Calculated properties

GaAlSb2 (I-42d) / DFT-r2SCAN (remark: without LO-TO splitting) / highest-frequency Γ mode without LO–TO splitting: 319 1/cm
AlBN2 (P-4m2), at 10 GPa / LAK / cell volume per atom: 7.9 Å^3/atom
LaGaO2S (P4mm) / r2SCAN+rVV10 (remark: doubtful) / directionally averaged hole effective mass (harmonic mean): 0.747 m₀
Ba2ZnF6 (P-3m1, #164), +1.5% uniaxial strain along [0001], other dimensions held / DFT-PBEsol / E_strain: 1.174 meV per atom / σ (uniaxial, tension positive): 1.720 GPa
BaAg2InSn (I-4m2, #119) / PET-MAD-S 1.6 (machine-learned potential) / bulk modulus K: 46 GPa
Cd2MnCl6 (P-31m, #162) / DFT-HSE06 / magnetization M: 0.56 μB/atom
PoAl2S4 (I4/m) / PET-MAD-S 1.6 (machine-learned potential) / elastic stiffness c44: 18.64 GPa / Poisson's ratio (Voigt–Reuss–Hill average): 0.145 / longitudinal acoustic velocity (polycrystalline average): 3.688 km s⁻¹ / polycrystalline transverse sound velocity: 2.378 km s⁻¹ / Debye characteristic temperature from elastic data: 267.2 K
B2NP (I-42d, #122) / DFT-r2SCAN (remark: doubtful) / conduction-band effective mass: 0.35 m₀
Cd2TiO4 (C2/m, #12) / DFT-PBEsol / cell volume per atom: 11.9 Å^3/atom
BaSrBiSbO6 (R3) / PET-OMat-S (machine-learned potential) (remark: without LO-TO splitting) / highest-frequency Γ mode without LO–TO splitting: 639 1/cm
Ti3Ga (I4/mmm, #139) / DFT (LDA) / electronic DOS in a window of about ±0.2 eV centered on the Fermi energy: 0.921 states/eV per atom / mean Fermi speed: 2.584 10⁵ m/s
BaAlAu2Ga (I-4m2) / DFT-PBEsol / bulk modulus K: 71 GPa
ZnZrNi2 (P4/mmm) / DFT-r2SCAN / enthalpy of formation: -0.28 eV per atom
NbAs2 (C2/m, #12), +3% biaxial strain in the (100) plane / HISS+SOC / cell volume per atom: 18.5 Å^3/atom; vs experiment: unstrained NbAs2 (C2/m): volume 18.01 Å³/atom (295 K, diffraction)
ZrSc3Mo6Cr2 (R3m) / DFT-HSE06 / electronic DOS in a window of about ±0.4 eV centered on the Fermi energy: 0.782 states/eV per atom
WFe2Ni (I4/mmm) / AM05 / cell volume per atom: 11.5 Å^3/atom
WSi (P4/nmm, #129) / DFT-r2SCAN / cell volume per atom: 14.0 Å^3/atom
ScAlSn (I4/mmm, #139) / DFT-PBEsol / electronic DOS in a window of about ±0.2 eV centered on the Fermi energy: 0.468 states/eV per atom / elastic stiffness c11: 130.3 GPa / elastic stiffness c12: 66.59 GPa / elastic stiffness c13: 34.83 GPa / elastic stiffness c33: 166.5 GPa / elastic stiffness c44: -3.48 GPa
YCu2Si (P6_3/mmc, #194) / DFT-PBEsol / elastic stiffness c33: 121.8 GPa / elastic stiffness c44: 60.57 GPa / Poisson's ratio (Voigt–Reuss–Hill average): 0.277 / longitudinal acoustic velocity (polycrystalline average): 5.432 km s⁻¹ / polycrystalline transverse sound velocity: 3.017 km s⁻¹ / Debye characteristic temperature from elastic data: 396.1 K
TiTaSi3C5 (P3m1) / PBEsol+SOC / electronic DOS in a window of about ±0.2 eV centered on the Fermi energy: 0.389 states/eV per atom
Mg4ZrSnO8 (P2/m, #10) / DFT-HSE06 (remark: doubtful: it includes the strain energy of another functional's geometry) / energy relative to the composition-weighted average of Mg2ZrO4 and Mg2SnO4 in their Pbam forms: 0.647 meV per atom
rhombohedral BaTiO3, +0.8% biaxial strain in the (0001) plane / DFT-HSE06 / computed band-gap energy: 4.01 eV; vs experiment: unstrained BaTiO3 (P4mm): band gap 3.55 eV (polycrystal, optical band gap)
As4Se3SBr4 (Cm) / r2SCAN+D3(BJ) / directionally averaged hole effective mass (harmonic mean): 1.120 m₀ / highest phonon frequency at q = 0 for the cell used in the calculation: 319.3 1/cm / energy relative to the composition-weighted average of AsSeBr and AsSBr in their P21/m forms: 1.364 meV per atom
ZrTi2C (Cmmm, #65) / DFT-r2SCAN / cell volume per atom: 15.9 Å^3/atom